First-principles data

| formula | space group | system | theory | remark | result | experimental value |
|---|---|---|---|---|---|---|
| ordered Mo0.25W0.75S0.25Se1.75 | Cm | - | r2SCAN+D3(BJ) | - | density ρ 8.437 g/cc; average distance from each atom to its closest neighbor 2.496 Å; cell length a 26.60 Å; cell parameter along the b axis 3.283 Å; c-axis lattice parameter 5.685 Å; conventional unit-cell parameter β 102.3 deg | - |
| chalcopyrite AgAlS2 | I-42d | - | PBEsol+D3 | - | volume per atom 20.5 Å3/atom | volume = 20.80 Å³/atom (diffraction) |
| 3R-TaSe2 | - | at p = 2 GPa | r2SCAN+D3(BJ) | - | cell length a 3.423 Å; c-axis lattice parameter 18.77 Å; density ρ 8.865 g/cc; average distance from each atom to its closest neighbor 2.581 Å; shortest Ta nearest-neighbour distance 2.579 Å; maximum distance from Ta to its first-shell neighbors 2.583 Å | TaSe2 (3R, R3m) at ambient pressure: a = 3.437 Å, density = 8.6 g/cm³ |
| F | Cmce | at 8 GPa | LDA | - | theoretical smallest valence-to-conduction band gap at the same k-point 2.572 eV | - |
| CSe2 | Cmce | at 2 GPa | HSE06+D3 | - | relative enthalpy ΔH vs. the P42/mnm polymorph -29.40 meV per atom | - |
| Mn2AlB2 MAB phase | Cmmm | +2.4% isotropic strain within the (100) plane | optPBE-vdW | - | volume per atom 9.4 Å3/atom | unstrained Mn2AlB2 (Cmmm): volume = 9.35 Å³/atom (diffraction) |
| Mn4NiAl5 | P4/mmm | +1% isotropic strain within the (100) plane | r²SCAN | - | electronic density of states near the Fermi level (within about 0.2 eV) 0.485 states/eV per atom; spin polarisation in the vicinity of the Fermi level -23.75 %; highest spin moment of any atom 2.900 μ_B; strain energy per atom 2.268 meV per atom; average in-plane stress (σxx + σyy)/2 (tensile > 0) 2.619 GPa | - |
| Sn5Se3Te2 | R-3m | - | r²SCAN | - | density ρ 6.177 g/cc; average distance from each atom to its closest neighbor 3.052 Å; cell length a 4.359 Å; c-axis lattice parameter 53.21 Å; average of the 6 shortest interatomic distances from the Sn site 3.080 Å | - |
| K2Ag2TiS4 | P2 | C222 chemical order, 50% hetero-pairs | GGA-PBEsol | - | volume per atom 23.2 Å3/atom | - |
| CoPt2Ni9 | P-3m1 | -1% isotropic strain within the (0001) plane | EAM (force field) | - | volume per atom 11.1 Å3/atom | - |
| CuPO3 | P42/mnm | - | GGA-PBEsol | doubtful | density ρ 3.528 g/cc; cell length a 4.601 Å; c-axis lattice parameter 12.68 Å; mean first-shell distance ⟨R⟩ for the O site 1.816 Å | - |
| P3Cl14Br | I4/m | -2% uniaxial strain parallel to [110] | PET-OMAD-S+D3(BJ) (machine-learned potential) | - | strain energy per atom 0.236 meV per atom; σ (uniaxial, tension positive) -0.149 GPa | - |